First-principles data

When Li2TiO3 (C2/c) is measured, the formation enthalpy is -1671 kJ/mol, or -2.886 eV/atom (298.15 K, National Bureau of Standards selected value). With DFT-HSE06, we obtain for lithium metatitanate in C2/m an enthalpy of formation of -2.75 eV atom⁻¹.
Calculations on NbNiPt in Ama2 (spin polarization neglected) with DFT-r2SCAN yield a crystallographic density Dx of 13.09 g/cc, a cohesive energy Ec of 6.10 eV atom⁻¹ and a total DOS at the Fermi energy of 0.49 per eV per atom.